BaLi4N2 (#141), biaxial ε_∥ = -0.5%, (110) plane by PBEsol → volume 15 Å³/atom
hcp Cu, biaxial ε_∥ = +0.8%, (0001) plane by r2SCAN+rVV10 → volume 11 Å³/atom; vs experiment: unstrained Cu (Fm-3m): volume 11.81 Å³/atom (diffraction)
Zr2LaNaO6 (#225) by PBEsol → volume 14 Å³/atom
NbSnCaLiO6 (#216) by PBEsol → volume 13 Å³/atom